| Formula | Symmetry | System | Functional | Remark | Result | lab value |
|---|---|---|---|---|---|---|
| trigonal GeSi11 | P31m, no. 157 | - | LAK | - | calculated widest gap in the density of states around EF 1.000 eV; calculated E_LUMO − E_HOMO 1.000 eV | - |
| (110)-oriented cubic GaCuPdIr surface | F-43m, no. 216 | 4.2 Å film | HISS | - | calculated electronic band gap 0.00 eV | - |
| (010)-oriented orthorhombic WTi2ZrN2 surface | Amm2, no. 38 | 10.4 Å film | PET-OMAD-S (machine-learned potential) | - | E_surf 1.94 J/m2 | - |
| tetragonal ZrRbKCl4Br2 | I-4, no. 82 | - | PBEsol | doubtful | average electron effective mass 1.97 m_0 | - |
| tetragonal NiCo5Fe2 | I4/mmm, no. 139 | - | r²SCAN | - | highest spin moment of any atom 2.904 μB | - |
| Ag2In2GeO6 | C2/m | - | LDA | doubtful: it includes the strain energy of another functional's geometry | formation enthalpy -1.40 eV per atom | - |
| CoSmGe | - | (100)-cut slab, about 11 Å thick, with Sn for the outermost Ge | PBEsol | doubtful | average nearest-neighbor distance ⟨dNN⟩ 2.496 Å; thickness d from the bottommost to the topmost atom 10.67 Å; nearest-neighbour distance from a substitution site to the rest of the slab 2.541 Å | - |
| scheelite-type VLuO4 | I41/a, no. 88 | - | HSE06 | - | average volume per atom 11.4 A^3/atom | VLuO4 (I41/amd): volume = 12.80 Å³/atom (298 K, diffraction) |
| orthorhombic Cs3H2F | Immm, no. 71 | - | SCAN+rVV10 | doubtful | average electron effective mass 0.78 m_0 | - |
| (100)-oriented monoclinic SrSeO3 surface | P21/m, no. 11 | 16.9 Å film | LDA | - | electron affinity (EA) 1.65 eV | - |
| (100)-oriented monoclinic HgCd5Te6 surface | C2, no. 5 | 6.9 Å film | HSE06 | - | average nearest-neighbor distance ⟨dNN⟩ 2.790 Å; z_max − z_min of the slab's atomic positions 5.036 Å; shortest interatomic distance 2.775 Å | - |
| (11-20)-oriented hexagonal RhTiGe surface | P63/mmc, no. 194 | 8.6 Å film | LDA | doubtful: it includes the strain energy of another functional's geometry | E_surf 2.08 J/m2 | - |
| WC-type TaN | - | hydrogen incorporated on the nitrogen sublattice (HN), 12.5% H | rev-vdW-DF2 | - | average DOS within approximately ±0.4 eV of the Fermi level 0.329 states/eV per atom | - |
| V3PdCu | I4mm | (110) surface, 6.4 Å film | HSE06 | - | average DOS within approximately ±0.2 eV of the Fermi level 0.617 states/eV per atom | - |
| (010)-oriented monoclinic CoY3Te surface | P21/m, no. 11 | 9.7 Å film | HISS+SOC | - | E_vac − EF 3.05 eV | - |
| beta-AgMgSb | P4/nmm, no. 129 | - | HSE06 | - | calculated electronic band gap 0.00 eV | AgMgSb (I-4c2): band gap = 0.16 eV (estimate from experiment) |
| monoclinic Ge11Si | C2, no. 5 | - | vdW-DF3-opt1 | - | calculated E_LUMO − E_HOMO 0.000 eV | - |
| tetragonal ordered Cd0.75Zn0.25Te | I-42m, no. 121 | - | PET-OMat-S (machine-learned potential) | - | average volume per atom 34.5 A^3/atom | - |
| SrPd2SnAs | P4/nmm | - | HSE06 | - | average DOS within approximately ±0.4 eV of the Fermi level 0.380 states/eV per atom | - |
| monoclinic Ti8C4O3 | C2/m, no. 12 | germanium incorporated on the carbon sublattice (GeC) (site 3 of 3), 1 in 8 | N12 | - | average DOS within approximately ±0.4 eV of the Fermi level 0.472 states/eV per atom | - |
| cubic Hg3SnS4 | P-43m, no. 215 | - | r²SCAN | - | average volume per atom 27.8 A^3/atom | - |
| (110)-oriented monoclinic In2Zn4Zr3 surface | C2/m, no. 12 | 7.9 Å film | r²SCAN | - | calculated electronic band gap 0.00 eV | - |
| monoclinic Al5Cu2Ag | Cm, no. 8 | - | LDA | - | average DOS within approximately ±0.4 eV of the Fermi level 0.284 states/eV per atom | - |
| monoclinic Al2In5NP6 | Cm, no. 8 | - | SevenNet-l3i5+D3(BJ) (machine-learned potential) | - | formation enthalpy -0.24 eV per atom | - |